Calculated properties

According to GGA-PBE, tetragonal HgTi2C2 (No. 99) has a density of states within about 0.2 eV of the Fermi level of 0.289 states/eV per atom. At the GFN1-xTB (tight binding) level, MoSi3C4 (P3m1) shows a volume of 12.0 Å³/atom. At the r²SCAN level, Pd2Ni6Ge7Si (Pm) (+0.5% biaxial strain in the (001) plane) shows a calculated band gap of 0.00 eV. At the GGA-PBE level, NiAs-type molybdenum mononitride shows a density of states within about 0.2 eV of the Fermi level of 0.834 states/eV per atom and a mean Fermi velocity of 3.510 10⁵ m/s. At the GGA-PBEsol level, trigonal ZnPb2S2Se (No. 156) (remark: without LO-TO splitting) shows a highest zone-center phonon frequency of 241 cm-1. At the WC level, cubic TiNb (No. 221) shows a density of states within about 0.2 eV of the Fermi level of 1.954 states/eV per atom and a mean Fermi velocity of 3.930 10⁵ m/s. At the r²SCAN level, Fe4Co5Ni (P4/mmm) (-3% uniaxial strain along [100]) shows a lattice constant c of 14.19 Å, a density of 8.586 g/cm³, a mean distance to the nearest neighbour of 2.424 Å, a shortest distance from Co to its first shell of neighbours of 2.404 Å, a longest distance from Co to its first shell of neighbours of 2.871 Å and a mean transverse strain of 1.108 %. At the revPBE level, hexagonal FeMoB (No. 189) (on the lattice of NbFeB) (remark: doubtful) shows a net magnetic moment of 0.44 μB/atom. At the GGA-PBEsol level, MoC2 (P63/mmc) shows a density of states within about 0.4 eV of the Fermi level of 0.213 states/eV per atom. According to GGA-PBE, orthorhombic V2GeO (No. 65) (at 16 GPa) has a density of states within about 0.2 eV of the Fermi level of 0.538 states/eV per atom. At the PET-MAD-S 1.6 (machine-learned potential) level, MgO (R-3m) (+1.5% biaxial strain in the (0001) plane) shows a volume of 9.6 Å³/atom. In experiments on unstrained MgO (Fm-3m), the volume is 9.28 Å³/atom (77 K, diffraction). At the HSE06@PBE level, In2Ga2Se3Te (Cm) shows a calculated smallest direct gap of 0.879 eV. At the LDA+U level, rhombohedral HfAl2BaO6 (No. 155) (on the lattice of BaAl2TiO6) shows a calculated band gap of 3.08 eV. At the PBE0 level, orthorhombic perovskite potassium niobate (-2.25% biaxial strain in the (100) plane) shows a calculated smallest direct gap of 4.485 eV. At the GGA-PBE level, rhombohedral Al3Sc2Y2N7 (No. 166) (+3.6% biaxial strain in the (0001) plane, other dimensions held) shows a calculated smallest direct gap of 1.449 eV. According to GGA-PBEsol, MgFeO2 (R-3m) has a density of 4.950 g/cm³, a mean distance to the nearest neighbour of 2.094 Å, a lattice constant a of 2.950 Å, a lattice constant c of 14.97 Å and a mean distance from the Fe site to its 6 nearest neighbours of 2.147 Å. At the r²SCAN level, monoclinic NbTa3Hf2C6 (No. 6) (-3% biaxial strain in the (001) plane, other dimensions held) shows a mean distance to the nearest neighbour of 2.202 Å, a shortest distance from Nb to its first shell of neighbours of 2.205 Å and a longest distance from Nb to its first shell of neighbours of 2.213 Å. At the PET-OMAD-S (machine-learned potential) level, Tl3AsSe2S (Cm) (+1.6% uniaxial strain along [001]) shows an energy relative to the unstrained cell of 0.400 meV/atom and a uniaxial stress, positive in tension of 0.285 GPa. At the r²SCAN level, CuGaO2 (P3m1) (remark: doubtful: it includes the strain energy of another functional's geometry) shows a formation energy of -1.16 eV/atom. According to optB88-vdW, CSi3 (P21/m) has a density of states within about 0.4 eV of the Fermi level of 0.165 states/eV per atom. According to GGA-PBE, Fe2Ni3 (P-3m1) (-3% biaxial strain in the (0001) plane) (remark: doubtful: the run may have ended in a false, metastable or unconverged electronic or spin state) has a lattice constant c of 20.62 Å, a density of 9.033 g/cm³, a mean distance to the nearest neighbour of 2.419 Å, a longest distance from Ni to its first shell of neighbours of 2.524 Å and a strain normal to the (0001) plane of -0.079 %. According to r²SCAN, cubic RuGe (No. 216) has a volume of 20.1 Å³/atom. At the GGA-PBEsol level, K4PtNiH4 (P4/mmm) shows a shear modulus (Hill average) of 10.77 GPa, a Young's modulus (Hill average) of 27.25 GPa, an elastic constant C11 of 34.45 GPa, an elastic constant C12 of 17.12 GPa, an elastic constant C13 of 7.91 GPa and an elastic constant C33 of 39.35 GPa. According to BLYP, orthorhombic SnGeSi2O8 (No. 44) (+2% biaxial strain in the (010) plane) has a mean electron effective mass of 0.29 m_e.